Simulation summary

When PbBr2 (Pnma) at ambient pressure is measured, the band gap is 4.1 eV (8 K, two-photon excitation spectroscopy). We ran HSE06 on cotunnite-type PbBr2 in Pnma (at 6 GPa) and found that its calculated lowest direct band-gap energy E<sub>dir</sub> is 4.097 eV. When rock-salt aluminum nitride (-1.2% biaxial strain in the (001) plane) is calculated with r2SCAN, the strain energy is 4.174 meV/atom and the average of the two in-plane principal stresses (tension taken as positive) is -6.729 GPa. We ran HSE06+D3 on MoW3S12 in P4 (remark: doubtful: the cell and its end members may not have kept one structure) and found that its ΔH<sub>mix</sub> relative to WS<sub>3</sub> (P4/ncc) and MoS<sub>3</sub> (P4/ncc) is -1.253 meV/atom. We ran PET-MAD-S 1.6 (machine-learned potential) on Mo<sub>3</sub>Nb in P4<sub>2</sub>/mmc and found that its V/N is 16.3 Å^3/atom.